Calculated properties

MACE-MPA-0 (machine-learned potential) run on GdLaO3 (gadolinium lanthanum oxide) in P6_3/mmc finished: mean atomic volume = 17.6 Å³/atom
r2SCAN+rVV10+SOC run on C7H5IO2 in P2_1, at 1.5 GPa finished: mean atomic volume = 10.6 Å³/atom; vs expt.: C7H5IO2 (P21) at ambient pressure: volume 11.98 Å³/atom (153 K, diffraction)
DFT-HSE06 run on MnWB (manganese tungsten boride) in P4/mbm (remark: doubtful) finished: mean atomic volume = 12.2 Å³/atom
DFT-r2SCAN run on YLuH2O2S2 in Pm, (001)-plane biaxial strain: -1.2% finished: mean atomic volume = 14.9 Å³/atom